DFT results

Ni9CuGa2 intermetallic (P4/mmm) / r²SCAN / volume 11.0 Å³ per atom
Ca10Pt7Si3 (calcium platinum silicide) (P6_3/mcm) / r²SCAN / volume 23.0 Å³ per atom [lab value: volume = 23.04 Å³/atom (293 K, diffraction)]
Er3Ni13B2 (erbium nickel boride) (P6/mmm) / r²SCAN / volume 12.3 Å³ per atom
Hf6CoAs2 (hafnium cobalt arsenide) (P-62m) / r²SCAN / volume 18.6 Å³ per atom